Computed values

DFT-PBEsol run on Sb-substituted polar orthorhombic Hf0.5Zr0.5O2 with Sb on 12.5% of cation sites and 3.12% of the O sites vacant to compensate it, stress-free, Hf14Zr14Sb4O62 SQS supercell, one configuration (remark: not checked against measurements) finished: cell parameter a = 5.310 Å, lattice constant b = 5.068 Å, unit-cell parameter c = 5.090 Å
r2SCAN+rVV10 run on B4 Al0.75Sc0.25N with 8.33% P occupancy of the anion site, stress-free, Al36Sc12P4N44 SQS supercell, one configuration (remark: not checked against measurements) finished: cell parameter a = 3.290 Å, unit-cell parameter c = 5.038 Å
DFT-PBEsol run on polar orthorhombic (Pca21) Hf0.5Zr0.5O2 with Ba on 6.25% of the cation sites and compensating vacancies on 3.12% of the O sites, (001) film at -2% biaxial strain, one quasi-random Hf15Zr15Ba2O62 cell (remark: not checked against measurements) finished: cell parameter a = 5.180 Å, lattice constant b = 4.932 Å, unit-cell parameter c = 5.185 Å
DFT (LDA) run on In and Gd co-doped wurtzite AlN (12.5% and 12.5% of cation sites, respectively), stress-free, Al36In6Gd6N48 SQS supercell, one configuration (remark: not checked against measurements) finished: cell parameter a = 3.225 Å, unit-cell parameter c = 5.128 Å
DFT-r2SCAN run on wurtzite GaN doped with 25% Sb on the cation sites, stress-free, Ga36Sb12N48 SQS supercell, one configuration (remark: not checked against measurements) finished: cell parameter a = 3.322 Å, unit-cell parameter c = 5.307 Å
DFT (LDA) run on rutile-structured TiO2 with 2 lanthanum substituted for titanium and 1 missing oxygen atom per 8 formula units, lowest-energy configuration found, (110) film under -2% biaxial strain, space group P1, ideal rutile axes with a ≤ b (remark: not checked against measurements; the rutile cell is probably only metastable; the rutile cell is partly reconstructed; for one orientation of the dopants) finished: lattice parameter along the a axis = 5.059 Å, lattice parameter b = 5.100 Å, c-axis length = 2.999 Å, volume per f.u. = 37.15 Å³, largest cell-angle deviation Δθ_max from 90° = 15.4 °
DFT-r2SCAN run on Cu3Au-type Pt3In finished: unit-cell edge length a = 4.015 Å; vs observed: a = 3.99 Å (Cu3Au type)
DFT-r2SCAN run on wurtzite Zn0.67Mg0.33O with Y on 4.17% of the cation sites and compensating vacancies on 2.08% of the cation sites, stress-free, one quasi-random Zn29Mg16Y2O48 cell (remark: not checked against measurements) finished: cell parameter a = 3.292 Å, unit-cell parameter c = 5.103 Å
DFT-r2SCAN run on Sc-substituted polar orthorhombic ZrO2 with Sc on 6.25% of cation sites and 1.56% of the O sites vacant to compensate it, (001) thin film under 0% biaxial strain, one quasirandom Zr30Sc2O63 supercell (remark: not checked against measurements) finished: cell parameter a = 5.276 Å, lattice constant b = 5.071 Å, unit-cell parameter c = 5.107 Å
DFT (LDA) run on a (001) superlattice of rutile TiO2 and ZrO2, 2 and 2 cation planes in turn, stress-free, space group I-4, the ideal rutile cell's axes a ≤ b (remark: not checked against measurements) finished: lattice parameter along the a axis = 4.683 Å, lattice parameter b = 4.683 Å, c-axis length = 3.078 Å, volume per f.u. = 33.76 Å³
r2SCAN+rVV10 run on polar orthorhombic Hf0.5Zr0.5O2 with Ce substituting for 12.5% of the cations, stress-free, Hf14Zr14Ce4O64 SQS supercell, one configuration finished: cell parameter a = 5.289 Å, lattice constant b = 5.093 Å, unit-cell parameter c = 5.123 Å
DFT (LDA) run on perovskite phase of GdScO3, (001) film, +2% epitaxial strain, P21/m structure, pseudocubic cell with a ≤ b (remark: not checked against measurements) finished: lattice parameter along the a axis = 3.982 Å, lattice parameter b = 3.982 Å, c-axis length = 3.849 Å, volume per f.u. = 60.94 Å³, average bond angle at anions shared by neighboring octahedra = 141.0 °, largest cell-angle deviation Δθ_max from 90° = 3.1 °
DFT-r2SCAN run on C54 TiSi2 [Fddd], with a the shortest axis and c the longest finished: unit-cell edge length a = 4.7789 Å, lattice parameter b = 8.228 Å, c-axis length = 8.5215 Å; vs observed: a = 4.8, b = 8.27, c = 8.55 Å (quoted from Rosenkranz and Frommeyer, on the paper's own axes)
DFT-r2SCAN run on Y-doped layered hexagonal GaN (33.3% of cation sites, layers held flat), epitaxial constraint: wurtzite-phase (0001), biaxial strain 0%, single quasirandom configuration, Ga32Y16N48 (remark: not checked against measurements) finished: cell parameter a = 3.405 Å, unit-cell parameter c = 5.247 Å
DFT (LDA) run on Pca21-phase HfO2 with Mo on 6.25% and vacancies on 3.12% of the cation sites, the vacancies compensating the dopant charge, stress-free, Hf29Mo2O64 SQS supercell, one configuration (remark: not checked against measurements) finished: cell parameter a = 5.183 Å, lattice constant b = 4.957 Å, unit-cell parameter c = 4.985 Å
DFT-r2SCAN run on Heusler LuCu2In finished: unit-cell edge length a = 6.493 Å; vs observed: a = 6.509 Å (MnCu2Al type)
r2SCAN+rVV10 run on polar orthorhombic (Pca21) HfO2 with Ca on 3.12% of the cation sites and compensating vacancies on 1.56% of the O sites, (111) film at -1% biaxial strain, one quasi-random Hf31CaO63 cell (remark: not checked against measurements) finished: cell parameter a = 5.212 Å, lattice constant b = 5.005 Å, unit-cell parameter c = 5.047 Å
DFT (LDA) run on perovskite BaSnO3, (001) film at +3% biaxial strain, space group Fmmm, pseudocubic axes a ≤ b (remark: not checked against measurements; its symmetry isn't settled) finished: lattice parameter along the a axis = 4.208 Å, lattice parameter b = 4.208 Å, c-axis length = 4.008 Å, volume per f.u. = 70.97 Å³, average bond angle at anions shared by neighboring octahedra = 172.5 °
DFT (LDA) run on In-doped rocksalt Ga0.75Sc0.25N with 4.17% of the cation sites substituted, stress-free, Ga34Sc12In2N48 SQS supercell, one configuration (remark: not checked against measurements) finished: cell parameter a = 4.274 Å
r2SCAN+rVV10 run on wurtzite Al0.67Sc0.33N doped with 4.17% Y on the cation sites, stress-free, Al30Sc16Y2N48 SQS supercell, one configuration (remark: not checked against measurements) finished: cell parameter a = 3.296 Å, unit-cell parameter c = 5.001 Å
DFT (LDA) run on rutile-structured TiO2 with 2 aluminum substituted for titanium and 1 missing oxygen atom per 16 formula units, space group Cm, single quasi-random configuration, relaxed stress-free cell, referred to ideal rutile axes with a ≤ b (remark: not checked against measurements) finished: lattice parameter along the a axis = 4.528 Å, lattice parameter b = 4.528 Å, c-axis length = 2.920 Å, volume per f.u. = 29.92 Å³, largest cell-angle deviation Δθ_max from 90° = 0.9 °
DFT (LDA) run on layered hexagonal AlN alloyed with Ca and Hf (25% and 25% of the cation sublattice, respectively), flat layers imposed, stress-free, Al24Ca12Hf12N48 SQS supercell, one configuration (remark: not checked against measurements) finished: cell parameter a = 3.553 Å, unit-cell parameter c = 4.420 Å
DFT (LDA) run on polar orthorhombic (Pca21) ZrO2, (101) film at +3% biaxial strain (remark: not checked against measurements) finished: cell parameter a = 5.227 Å, lattice constant b = 5.167 Å, unit-cell parameter c = 5.044 Å
DFT-PBEsol run on anatase TiO2 with 1 Ti replaced by Si in a supercell of 8 formula units, (101) film at +2% biaxial strain, space group Cm, the ideal anatase cell's axes (remark: not checked against measurements) finished: lattice parameter along the a axis = 3.684 Å, lattice parameter b = 3.803 Å, c-axis length = 9.622 Å, volume per f.u. = 33.69 Å³, largest cell-angle deviation Δθ_max from 90° = 1.6 °
DFT-r2SCAN run on layered hexagonal AlN alloyed with Mg and Ta (16.7% and 8.33% of the cation sublattice, respectively), flat layers imposed, epitaxial constraint: wurtzite-phase (0001), biaxial strain 0%, single quasirandom configuration, Al36Mg8Ta4N48 (remark: not checked against measurements) finished: cell parameter a = 3.184 Å, unit-cell parameter c = 4.444 Å
r2SCAN+rVV10 run on TiO2 (rutile phase, 8-f.u. supercell, 1 Ti replaced with Si), fully strained epitaxial (110) film on MoO2, monoclinic Cm phase, ideal rutile axes, a ≤ b (remark: not checked against measurements; for one orientation of the dopants) finished: lattice parameter along the a axis = 4.705 Å, lattice parameter b = 4.705 Å, c-axis length = 2.781 Å, volume per f.u. = 30.73 Å³, largest cell-angle deviation Δθ_max from 90° = 3.3 °
DFT-r2SCAN run on Ir [#225], at a constant hydrostatic tensile stress of 2 GPa finished: unit-cell edge length a = 3.850 Å
DFT-PBEsol run on tetragonal PdO [#131] finished: unit-cell edge length a = 3.035 Å, c-axis length = 5.340 Å; vs observed: a = 3.036, c = 5.327 Å (0% H2O end of hydrated oxide series, X-ray diffraction)
DFT-PBEsol run on polar orthorhombic (Pca21) Hf0.5Zr0.5O2 with Ce on 12.5% of the cation sites, (111) film at +2% biaxial strain, one quasi-random Hf14Zr14Ce4O64 cell (remark: not checked against measurements) finished: cell parameter a = 5.319 Å, lattice constant b = 5.132 Å, unit-cell parameter c = 5.150 Å
DFT-PBEsol run on In [#139] finished: unit-cell edge length a = 3.2234 Å, c-axis length = 4.9209 Å; vs observed: a = 4.594 Å (face-centred tetragonal, face-centred tetragonal cell)
r2SCAN+rVV10 run on TiO2 (rutile phase, 8-f.u. supercell, 1 Ti replaced with Ge), (001)-oriented film under +2% epitaxial strain, P-1 symmetry, axes of the ideal rutile cell, a ≤ b (remark: not checked against measurements) finished: lattice parameter along the a axis = 4.655 Å, lattice parameter b = 4.655 Å, c-axis length = 2.912 Å, volume per f.u. = 31.55 Å³, largest cell-angle deviation Δθ_max from 90° = 0.2 °
DFT-r2SCAN run on layered hexagonal (held flat) AlN with B on 6.25% of the cation sites, stress-free, one quasi-random Al45B3N48 cell (remark: not checked against measurements) finished: cell parameter a = 3.226 Å, unit-cell parameter c = 4.257 Å